Compound; Symmetry; System; Functional; Remark; Volume [A^3/atom]; expt.
tetragonal NaO4Cl; I-42m, tetragonal; -; MS2; -; 13.0; NaO4Cl (Cmcm): volume = 13.58 Å³/atom (diffraction)
tetragonal FrInO2; I-42d, tetragonal; -; PET-MAD-S 1.6+D3(BJ) (machine-learned potential); -; 21.5; -
tetragonal TiVGe; I4/mmm, tetragonal; -; DFT (r2SCAN); -; 15.0; -
rhombohedral CdInPSe; R3m, rhombohedral; -; DFT (r2SCAN); -; 27.2; -
trigonal AuGa4AlSb6; P3m1, trigonal; -; HISS+SOC; -; 28.4; -
tetragonal YTiNb2Ge2; P4mm, tetragonal; -; PET-MAD-S 1.6 (machine-learned potential); -; 19.4; -
HfTa2Zr3N6; P-6m2; -; hybrid DFT (HSE06); -; 11.3; -
orthorhombic HgI2 (mercuric iodide); Cmc21, orthorhombic; under 1 GPa pressure; PBEsol+D3(BJ); doubtful; 31.7; HgI2 (Cmc21) at ambient pressure: volume = 40.75 Å³/atom (diffraction)